Task: estimate the PBE+D3(BJ) result for GeSSe in P21/m.
Answer: atomic volume 20.9 Å^3/atom

Q: What does r2SCAN give for NbWGe2Si2 in Amm2 (on the lattice of VWGe2Si2)?
A: The average distance from each atom to its closest neighbor is 2.629 angstrom and the mean bond length between the Nb site and its 10 nearest neighbours is 2.646 angstrom.

Q: What does MACE-MPA-0 (machine-learned potential) give for CrFeB2 in Pmc21?
A: The ΔHf is -0.39 eV atom⁻¹.

Task: estimate the PBEsol result for ZrPtSi2 (zirconium platinum silicide) in Pmn21.
Answer: calculated density 9.190 g/cc, average distance from each atom to its closest neighbor 2.572 angstrom, a-axis length 4.067 angstrom, unit-cell parameter b 5.749 angstrom, length of lattice vector c 5.293 angstrom and mean bond length between the Zr site and its 16 nearest neighbours 3.089 angstrom

Task: estimate the r2SCAN result for NaLiY2Te4 (sodium lithium yttrium telluride) in Cm.
Answer: atomic volume 30.2 Å^3/atom

Task: estimate the PBE result for Gd2SSe2 in P-6m2.
Answer: atomic volume 31.1 Å^3/atom

Q: What does HSE06@PBE give for K5RbS6 (potassium rubidium sulfide) in Amm2 (-1.5% biaxial strain in the (100) plane)?
A: The calculated smallest valence-to-conduction band gap at the same k-point is 2.758 eV.

Q: What does PBE give for Al4PAs3 in Amm2?
A: The atomic volume is 22.8 Å^3/atom.

Q: What does PBE give for zinc-blende BP in F-43m (+3% uniaxial strain along [111], other dimensions held)?
A: The strain energy per atom is 12.78 meV per atom and the applied uniaxial stress (σ > 0 for tension) is 11.27 GPa.

Q: What does GFN1-xTB (tight binding) give for In5GaN6 (indium gallium nitride) in R3?
A: The single-crystal elastic constant C44 is 25.71 GPa, the Poisson's ratio νH in the Hill approximation is 0.325, the Vickers hardness (empirical model) is 4.798 GPa, the longitudinal wave speed cL in a polycrystal is 4.484 km s⁻¹, the polycrystalline shear wave velocity is 2.283 km s⁻¹ and the θD from the mean sound velocity is 299.1 K.

Task: estimate the PBEsol+D3(BJ) result for wurtzite indium mononitride.
Answer: atomic volume 15.1 Å^3/atom
Experimentally, it has a volume of 15.39 Å³/atom (diffraction).

Q: What does r²SCAN+rVV10 give for a sheet of WTe2 (-0.8% uniaxial strain in its plane, at right angles to a shortest lattice vector)?
A: The electron affinity χ is 3.67 eV.

Q: What does RPBE give for Cd4AlVO8 in P2/m?
A: The ΔHf is -1.54 eV atom⁻¹.

Q: What does PBE give for In2GaAlP4 (indium gallium aluminum phosphide) in P-4m2?
A: The bulk modulus B is 69 GPa.

Q: What does GLLB-SC give for PbZnSe2 (lead zinc selenide) in P3m1?
A: The harmonic average of the effective mass of holes over crystal directions is 0.592 m0.

Q: What does PBE give for β-iron monoboride in Pnma (+0.75% uniaxial strain along [010])?
A: The longest B bond length in the first coordination shell is 1.799 angstrom and the average lateral strain is -0.277 %.

Q: What does PBEsol give for Cu2GeSe3 (copper germanium selenide) in Cm?
A: The average DOS within approximately ±0.4 eV of the Fermi level is 0.401 states/eV per atom and the total energy with respect to the Imm2-ordered phase is 53.40 meV per atom.

Q: What does PET-OMat-S (machine-learned potential) give for Cr3GaB4 (chromium gallium boride) in Pmmm (remark: without LO-TO splitting)?
A: The highest optical phonon frequency at Γ is 908 cm-1.

Q: What does LDA+SOC give for LaBi (lanthanum monobismuthide) in Fm-3m (on the lattice of LaSb)?
A: The average DOS within approximately ±0.2 eV of the Fermi level is 0.218 states/eV per atom and the mean Fermi velocity ⟨vF⟩ is 4.097 10⁵ m/s.

Q: What does rVV10 give for MoSeS (molybdenum sulfoselenide) in C2/m?
A: The calculated smallest valence-to-conduction band gap at the same k-point is 1.408 eV.

Task: estimate the PW91 result for ZrS2 (zirconium disulphide) in P42/nmc.
Answer: atomic volume 20.8 Å^3/atom

Task: estimate the RPBE result for MgS in P63mc (at 12 GPa).
Answer: atomic volume 20.1 Å^3/atom
Experimentally, MgS (Fm-3m) at ambient pressure has a volume of 17.61 Å³/atom (diffraction).

Task: estimate the PBEsol result for RbZrFeAs2 (rubidium zirconium iron arsenide) in I-4m2 (spins alternating (101) planes).
Answer: calculated density 5.064 g/cc and average distance from each atom to its closest neighbor 2.772 angstrom

Q: What does PBE give for SnZrO3 (tin zirconium oxide) in Pm-3m (on the lattice of PbZrO3)?
A: The calculated smallest valence-to-conduction band gap at the same k-point is 1.752 eV.

Q: What does r2SCAN give for vacancy-ordered double perovskite potassium hexabromostannate(IV) in Fm-3m (+0.8% biaxial strain in the (001) plane)?
A: The strain energy per atom is 0.192 meV per atom and the average in-plane stress (tensile positive) is 0.143 GPa.

Q: What does PBE give for Mn2PtNi5 intermetallic in P4/mmm (remark: doubtful: it includes the strain energy of another functional's geometry)?
A: The ΔHf is -0.15 eV atom⁻¹.

Q: What does r²SCAN+D3(BJ) give for CaMg2Bi2 intermetallic in P-3m1 (+3% uniaxial strain along [0001], other dimensions held)?
A: The calculated smallest valence-to-conduction band gap at the same k-point is 1.076 eV.

Q: What does AM05 give for ZrTiS4 in R-3m?
A: The average DOS within approximately ±0.2 eV of the Fermi level is 0.451 states/eV per atom.

Q: What does PBE give for FeBSe3 in R-3c (remark: doubtful)?
A: The average DOS within approximately ±0.2 eV of the Fermi level is 0.680 states/eV per atom.

Q: What does r2SCAN give for ScCu3Se3 in R-3 (at 10 GPa)?
A: The a-axis length is 6.566 angstrom, the length of lattice vector c is 18.65 angstrom, the calculated density is 6.758 g/cc, the average distance from each atom to its closest neighbor is 2.403 angstrom, the distance from selenium to the closest atom in its first coordination shell is 2.361 angstrom and the longest Se bond length in the first coordination shell is 2.663 angstrom.
In the lab, ScCu3Se3 (trigonal, P-3) at ambient pressure shows a density of 6.5 g/cm³ (X-ray).

Q: What does LDA give for Ni4B3 (nickel boride) in C2/c (+2% biaxial strain in the (001) plane)?
A: The average DOS within approximately ±0.4 eV of the Fermi level is 0.433 states/eV per atom, the strain energy per atom is 9.396 meV per atom and the average in-plane stress (tensile positive) is 9.030 GPa.

Q: What does PBE+D3(BJ) give for SnZnO2 in P3m1?
A: The wavenumber of the lowest-lying optical phonon at the Brillouin zone centre (negative if imaginary) is 52.41 cm-1.